DFT results

## trigonal Ga3ScAl2N6 (space group No. 157), biaxially strained by +1% in the (0001) plane
DFT (PBEsol) results
(0001) out-of-plane strain: -0.769 %

## orthorhombic Ni5Co3Al8 (space group No. 47)
DFT (PBE) results
D(E) averaged from about 0.4 eV below to about 0.4 eV above E_F: 0.468 states/eV per atom
near-E_F spin polarization: 2.71 %
maximum site-projected spin moment: 0.694 μ_B

## InGaAl2P4 (space group Pmm2)
GW (G₀W₀@PBE) results
computed smallest direct gap: 2.223 eV

## PbSi2C3 (space group Imm2), +0.8% uniaxial strain along [010]
PBEsol+D3(BJ) results
computed VBM–CBM gap: 0.6 eV

## 2H-silicon carbide, biaxially strained by +2% in the (0001) plane
DFT (r2SCAN) results
mean atomic volume: 11 Å³ per atom
experiment: unstrained SiC (P63mc): volume = 10.34 Å³/atom (diffraction)

## trigonal InGaAl2O6 (space group No. 164)
DFT (PBE) results
remark: doubtful: it includes the strain energy of another functional's geometry
enthalpy of formation: -2.3 eV/atom

## HfZrS4 (space group C2/m), -0.5% biaxial strain in the (100) plane
PBE+D3(BJ) results
mean atomic volume: 21 Å³ per atom

## monoclinic VIrS4 (space group No. 14), under 5 GPa pressure
DFT (PBE) results
lattice parameter along the a axis: 5.713 angstrom
lattice parameter b: 5.660 angstrom
c-axis length: 5.670 angstrom
ρ: 6.729 g cm⁻³
mean NN distance: 2.348 angstrom
Ir-site bond length averaged over the 6 nearest neighbours: 2.367 angstrom